DFT results

revPBE run on Fe2BP3O12 (P63/m) finished: lattice parameter a = 8.235 angstrom, unit-cell parameter c = 7.613 angstrom; vs measured: a = 8.035, c = 7.416 Å (hexagonal, single crystal)
r2SCAN0 run on orthorhombic barium disilicate (BaSi2O5) (Pnma, orthorhombic) finished: computed band gap Eg = 7.7 eV
r²SCAN run on PrAs (Fm-3m) finished: average volume per atom = 28 Å3/atom; vs measured: volume = 26.96 Å³/atom (diffraction)
PBE+U run on Mn2SiO4 (Pnma) finished: C33 = 224 GPa, C44 = 46.3 GPa, C66 = 36.2 GPa
r2SCAN+rVV10 run on GaF3 (R-3c) finished: computed Eg (direct) = 6.32 eV; vs measured: band gap = 9.6 eV (rhombohedral)
DFT-LDA run on cubic ZnTm (Pm-3m, cubic) finished: formation energy per atom = -0.4 eV atom⁻¹
B3LYP run on hexagonal yttrium monoaluminate, single point on the r2SCAN geometry finished: computed Eg (direct) = 6.18 eV
an optimally tuned hybrid run on rhombohedral KBOC (K3B6O10Cl) (R3m, rhombohedral), single point on the r2SCAN geometry finished: computed band gap Eg = 9.5 eV
rVV10 run on CsCu2I3 (Cmcm) finished: formation energy per atom = -0.6 eV atom⁻¹
GGA-PBEsol run on orthorhombic ZnErCsTe3 (Cmcm, orthorhombic) finished: formation energy per atom = -1.1 eV atom⁻¹
HSE run on orthorhombic Swarts reagent (SbF3) (Ama2, orthorhombic) finished: lattice parameter a = 7.170 angstrom, lattice parameter b = 7.728 angstrom, unit-cell parameter c = 5.168 angstrom; vs measured: a = 7.26, b = 7.46, c = 4.95 Å (diffraction, on the paper's own axes)
HSE run on cubic barium difluoride (Fm-3m, cubic) finished: high-frequency relative permittivity = 2.20; vs measured: electronic permittivity = 2.09